Calculated properties

According to MACE-MPA-0 (machine-learned potential), W2Fe6SiGe3 (I4mm) has a c44 of 107.3 GPa, a ν_VRH of 0.326, a polycrystalline longitudinal sound velocity of 5.478 km s⁻¹, a polycrystalline shear wave velocity of 2.781 km s⁻¹ and a θD from elastic constants of 407.7 K.
According to Stillinger-Weber (force field), CdHgSe5Zn3 (R3m, #160) has a c44 of 21.90 GPa, a ν_VRH of 0.307, a polycrystalline longitudinal sound velocity of 3.997 km s⁻¹, a polycrystalline shear wave velocity of 2.109 km s⁻¹ and a θD from elastic constants of 241.1 K.
According to SevenNet-l3i5 (machine-learned potential), Al5NiRhRu3 (P4mm, #99) has a c44 of 40.05 GPa, a ν_VRH of 0.373, a polycrystalline longitudinal sound velocity of 5.918 km s⁻¹, a polycrystalline shear wave velocity of 2.661 km s⁻¹ and a θD from elastic constants of 376.5 K.
At the PET-MAD-S 1.6 (machine-learned potential) level, LaRhAl4Si2 (P4/mmm) shows a c44 of 69.12 GPa, a ν_VRH of 0.241, a polycrystalline longitudinal sound velocity of 6.130 km s⁻¹, a polycrystalline shear wave velocity of 3.579 km s⁻¹ and a θD from elastic constants of 450.8 K. When it is measured, the Debye temperature is 414 K (tetragonal, isostructural to EuRhAl4Si2, single crystal, calorimetric, heat capacity).
At the PET-OMat-S (machine-learned potential) level, Cu2Ni7 (P-31m, #162) shows a c44 of 69.82 GPa, a ν_VRH of 0.311, a polycrystalline longitudinal sound velocity of 5.788 km s⁻¹, a polycrystalline shear wave velocity of 3.033 km s⁻¹ and a θD from elastic constants of 454.8 K.
At the PET-OMAD-S+D3(BJ) (machine-learned potential) level, Mg2LaZnP3 (P63/mmc) shows a c44 of 25.31 GPa, a ν_VRH of 0.307, a polycrystalline longitudinal sound velocity of 5.365 km s⁻¹, a polycrystalline shear wave velocity of 2.832 km s⁻¹ and a θD from elastic constants of 339.4 K.
At the SevenNet-0 (machine-learned potential) level, CdCr2VO6 (R3) shows a c44 of 53.94 GPa, a ν_VRH of 0.364, a polycrystalline longitudinal sound velocity of 6.594 km s⁻¹, a polycrystalline shear wave velocity of 3.045 km s⁻¹ and a θD from elastic constants of 459.0 K.
According to PET-OMAD-S (machine-learned potential), NbRh4Al5 (P4/mmm) has a c44 of 113.9 GPa, a ν_VRH of 0.277, a polycrystalline longitudinal sound velocity of 6.254 km s⁻¹, a polycrystalline shear wave velocity of 3.471 km s⁻¹ and a θD from elastic constants of 480.4 K.